Calculated properties

According to r2SCAN, orthorhombic ThK2F6 (space group Immm, no. 71) has a volume per atom of 18 Å³ per atom. According to r2SCAN, monoclinic Ga4Au2Mg3 (space group C2/m, no. 12) has a volume per atom of 18 Å³ per atom. According to r2SCAN+rVV10, Rb3Ce2ScS6 (space group C2/m) has a volume per atom of 28 Å³ per atom. At the r2SCAN level, hexagonal In2ZnMg5 (space group P63/mmc, no. 194) shows a volume per atom of 23 Å³ per atom. At the r2SCAN level, monoclinic Zn2CdF6 (space group C2/m, no. 12) shows a volume per atom of 13 Å³ per atom. According to r2SCAN, tetragonal AuScBa (space group P4/nmm, no. 129) has a volume per atom of 30 Å³ per atom. At the r2SCAN+U level, monoclinic MnF3 (space group C2/c, no. 15) shows a volume per atom of 13 Å³ per atom. When MnF3 (C2/c) is measured, the volume is 12.55 Å³/atom (diffraction). At the r2SCAN level, tetragonal SnPdRh2 (space group P4/mmm, no. 123) shows a volume per atom of 15 Å³ per atom. According to r2SCAN+rVV10, AgPF6 (space group R-3m) has a volume per atom of 11 Å³ per atom. According to r2SCAN, orthorhombic ZnTi6C4 (space group Cmcm, no. 63) has a volume per atom of 12 Å³ per atom. According to r2SCAN, tetragonal Ga5RhCa (space group P4/mmm, no. 123) has a volume per atom of 18 Å³ per atom. According to r2SCAN, trigonal SnK2As2O6 (space group P-3m1, no. 164) has a volume per atom of 16 Å³ per atom. At the r2SCAN level, HoErCF2 (space group P3m1) shows a volume per atom of 14 Å³ per atom. At the r2SCAN level, Nb5GaAs2 (space group I4/mcm) shows a volume per atom of 17 Å³ per atom. According to r2SCAN+rVV10, triclinic CoH4C6O3 (space group P-1, no. 2) has a volume per atom of 11 Å³ per atom. Measurements on it find a volume of 12.34 Å³/atom (150 K, diffraction). According to r2SCAN+rVV10, monoclinic C10H6Cu2N4 (space group C2/c, no. 15) has a volume per atom of 11 Å³ per atom. When it is measured, the volume is 11.91 Å³/atom (100 K, diffraction).